Crystal, Symmetry, System, Theory, Remark, Result, experiment
VNbO5, P4/nmm, +1.5% uniaxial strain parallel to [100], r²SCAN+rVV10, -, computed E_gap 1.55 eV, -
LiGe2P3, Cm, -, DFT-r2SCAN, -, volume 20.2 Å³ per atom, -
LiCaCl3, Cmc21, +1.12% [001]/[010] shear strain, HSE06+D3, -, computed E_gap 6.83 eV, -
In3BiO7, Cmcm, -, SevenNet-0 (machine-learned potential), -, volume 13.4 Å³ per atom, -
Ta3Co4Ge2Si2, Immm, -, DFT-HSE06, -, computed E_gap 0.00 eV, -
Au7Si2, P-3m1, -, WC, -, mean density of states in a window of roughly ±0.2 eV centred on E_F 0.320 states/eV per atom, -
LiCdCl3, C2/m, -, vdW-DF3-opt1, -, electron band mass 0.47 mₑ, -
21R-SiC, R3m, at 4 GPa, GFN1-xTB (tight binding), -, volume 11.1 Å³ per atom, SiC (P3m1) at ambient pressure: volume = 10.34 Å³/atom (diffraction)
Fe9Se10, P-1, -, DFT-HSE06, -, net spin moment 1.79 μB per atom, -
B5P2Bi2Sb, R3m, -3.6% isotropic strain within the (11-20) plane, DFT-r2SCAN, -, lattice constant c 42.54 Å; D_calc 7.030 g/cm^3; average nearest-neighbor distance 2.042 Å; minimum first-shell distance around Bi 2.218 Å; distance from bismuth to the furthest atom in its first coordination sphere 2.310 Å; strain perpendicular to the (11-20) plane 1.736 %, -
Ga2Si2S7, C2/m, -, SCAN, -, enthalpy of formation -0.50 eV per atom, -
NbCuCo, P63/mmc, -, DFT-PBEsol, doubtful: the cell is unstable against strain in DFT, elastic stiffness coefficient c11 219.7 GPa; elastic stiffness coefficient c12 263.2 GPa; elastic stiffness coefficient c13 153.3 GPa; elastic stiffness coefficient c33 322.8 GPa; elastic stiffness coefficient c44 40.96 GPa, -